With r²SCAN, we obtain for Ba4Ta2O9 in P-3m1 an E_form of -3.21 eV atom⁻¹. With PBEsol, at 300 K with vibrations, we obtain for BaRh₃O₆ (barium rhodium oxide) in Cmcm a mean atomic volume at T = 300 K from the PBEsol functional with lattice vibrations of 14.62 A^3/atom. With r²SCAN+U+rVV10, we obtain for Fe(OH)₃·H₂O in Pc a crystallographic density Dx of 2.99 g/cm^3 and a decomposition energy ΔEd (compound minus competing phases) of 35 meV per atom. With r²SCAN+rVV10, we obtain for BaTa2Se4 in Cmm2 a shear modulus μ of 36 GPa and a Young's modulus of 92 GPa. With r²SCAN, we obtain for Th₃P₂ (thorium phosphide) in I4₁/amd a magnetic moment of 0.00 Bohr magnetons per atom. With HSE06, we obtain for Ra₃Ho₄O₉ (radium holmium oxide) in R32 (remark: 4f levels left out) a theoretical direct band gap of 4.41 eV. Calculations on HfAl₂O₄Cl₂ in I4/mmm with r²SCAN yield a volume of 15.6 A^3/atom. As measured, NiAs2O6 (P-31m) has an ordered moment of 2.11 μB (for Ni, neutron powder diffraction). With r²SCAN+rVV10, we obtain for NiAs₂O₆ in P3̄1m a maximum on-site magnetic moment of 1.70 Bohr magnetons, a magnetic polarization J of 0.00 T and a ferromagnetic stabilization energy relative to the lowest competing magnetic order of -11 meV per magnetic atom. With r²SCAN, we obtain for W₃CoB₄ (tungsten cobalt boride) in Pmm2 a bulk modulus B0 of 342 GPa. Calculations on BeBaSi₂O₆ in P1 with r²SCAN yield a theoretical electronic band gap of 5.85 eV. Calculations on the Re-Ir compound ReIr₃ in Pm3̄m with r²SCAN yield a magnetic moment of 0.00 Bohr magnetons per atom. With r²SCAN, we obtain for CaPt(CN)2 in C2/m a theoretical direct band gap of 0.77 eV. With r²SCAN+rVV10, we obtain for CsAuI2 in I-42m an E_form of -0.90 eV atom⁻¹. When LiClO4·3H2O (P63mc) is measured, the formation enthalpy is -1298 kJ/mol for LiClO4(H2O)3 (hexagonal). Calculations on LiClO₄·3H₂O in P6₃mc with r²SCAN+rVV10 yield an E_form of -0.94 eV atom⁻¹. With r²SCAN, we obtain for AgZrF₆ (silver zirconium fluoride) in P1̄ an energy required to liberate one F₂ molecule of 2.90 eV per molecule and a first-step weight loss due to F₂ release of 6.1 %. Calculations on Ta₃Ge₂ (tantalum germanide) in P4/mbm with r²SCAN yield a shear modulus μ of 100 GPa and a Young's modulus of 257 GPa.